Calculated properties

Compound & Space group & System & Theory & Remark & Static permittivity & experiment \\
\hline
4H-SiC & - & ε = +3% along [0001], all other strain components zero & r²SCAN & - & 10.1 & unstrained SiC (4H, P63mc): static permittivity 10.2 \\
halite (NaCl) & - & [111] axis strained uniaxially by -1.5% & PBE+D3 & - & 6.6 & unstrained NaCl (halite, Fm-3m): static permittivity 5.9 (100 Hz to 10 MHz) \\
KRbH$_{2}$ (potassium rubidium hydride) & P4/mmm, #123 & - & PBE & - & 15.2 & - \\
LaScO$_{3}$ (lanthanum scandium oxide) & P3m1, #156 & - & LDA & - & 22.1 & LaScO3 (Pnma): static permittivity 30 (298 K) \\
SnHfO$_{4}$ (tin hafnium oxide) & Cmmm, #65 & fixed SnGeO$_{4}$ cell & PBE & - & 15.8 & - \\
Ga$_{3}$AlN$_{4}$ (gallium aluminum nitride) & P-43m, #215 & ε = +1% along [111], all other strain components zero & PBEsol & - & 10.0 & - \\
ZnHgSiSe$_{4}$ & I-4, #82 & - & PBE & doubtful & 13.7 & - \\
w-BAs & - & - & PBE & - & 9.8 & - \\
antifluorite Rb2Se & Fm-3m & +2.4% biaxial strain in the (110) plane & r2SCAN+D3(BJ)-ATM & - & 5.8 & - \\
ScRbPBr & R3m, #160 & - & PBE & - & 14.3 & - \\
MgZnO2 & P3m1 & - & PBEsol & - & 17.0 & - \\
2H-WSe$_{2}$ & - & at 1.5 gigapascals & PBE+D3(BJ) & - & 13.7 & WSe2 (P63/mmc) at ambient pressure: static permittivity 9 (along c) \\
delafossite AlCuO$_{2}$ & R-3m, #166 & -1.6% equibiaxial strain in (0001) & PBEsol & - & 9.6 & unstrained AlCuO2 (R-3m): static permittivity 5.5 (single crystal, along c, polarized infrared reflectance) \\
demicheleite-(Cl) (BiSCl) & - & +3% equibiaxial strain in (001) & PBE+D3(BJ) & - & 43.6 & - \\
sulvanite-type TaCu$_{3}$Se$_{4}$ & - & ε = +2.4% along [111], all other strain components zero & r2SCAN+D3(BJ) & - & 6.9 & - \\
SrFBr & P4/nmm, #129 & fixed SrFCl cell & PBEsol & - & 7.4 & - \\
MgBe$_{3}$S$_{2}$Te$_{2}$ & R3m, #160 & - & PBE & - & 8.8 & - \\
AlGa$_{2}$P$_{3}$ (aluminum gallium phosphide) & I-4m2, #119 & +1% equibiaxial strain in (001) & PBEsol & - & 12.1 & - \\
HgGa$_{2}$Te$_{4}$ (mercury gallium telluride) & I-4, #82 & - & PBE & doubtful & 16.1 & - \\
GaAlAs2 & P-4m2 & on the lattice of GaAlP2 & LDA & doubtful & 11.8 & - \\
KBBF (Be$_{2}$KBO$_{3}$F$_{2}$) & - & - & PBE & - & 5.7 & - \\
Ti$_{2}$N$_{2}$O & Cmc2$_{1}$, #36 & - & PBEsol & - & 11.7 & - \\
Al3PN2 & Cmc21 & - & PBEsol & - & 12.4 & - \\
CuAlTi$_{2}$O$_{6}$ (copper aluminum titanium oxide) & R3, #146 & -2.25% equibiaxial strain in (0001) & r2SCAN+D3(BJ)-ATM & doubtful & 23.9 & - \\